Computed values

| formula | symmetry | system | measured | functional | remark | volume [Å³/atom] |
|---|---|---|---|---|---|---|
| GaBS2 | P-6m2 | -1.2% biaxial strain in the (0001) plane | - | DFT-LDA | - | 16 |
| NbP | Fm-3m | - | - | DFT-LDA | doubtful: the pseudopotential, basis or grid may have caused an error | 16 |
| cubic W3SiC4 | P-43m | - | - | PET-OMat-S (machine-learned potential) | - | 12 |
| hexagonal Ba2Ag2PBi | P-6m2 | - | - | PET-MAD-S 1.6 (machine-learned potential) | - | 30 |
| monoclinic AlIn2N3 | C2/m | - | - | r2SCAN meta-GGA | - | 11 |
| hexagonal TaMo2NbS8 | P-6m2 | - | - | GFN1-xTB (tight binding) | doubtful: it relaxed to a cell whose proportions differ from the given one's by over 8% | 17 |
| HfZrS4 | Cmmm | - | - | GGA-PBEsol | - | 22 |
| rhombohedral HfTi4CN4 | R3m | +2% strain applied along the [11-20] axis | - | GGA-PBE | - | 10 |
| tetragonal CuAgSe | P4/nmm | +0.5% strain applied along the [110] axis | unstrained CuAgSe (Pmmn): volume = 17.57 Å³/atom (diffraction) | GGA-PBEsol | - | 17 |
| tetragonal ThGeSe | I4/mmm | -2.4% strain applied along the [100] axis | - | PET-OMat-S (machine-learned potential) | - | 24 |
| rhombohedral AlInSe3 | R-3c | pressure: 8 GPa | - | GGA-PBE | - | 21 |
| wurtzite GaN | - | - | volume = 11.52 Å³/atom (diffraction) | PET-MAD-S 1.6 (machine-learned potential) | - | 11 |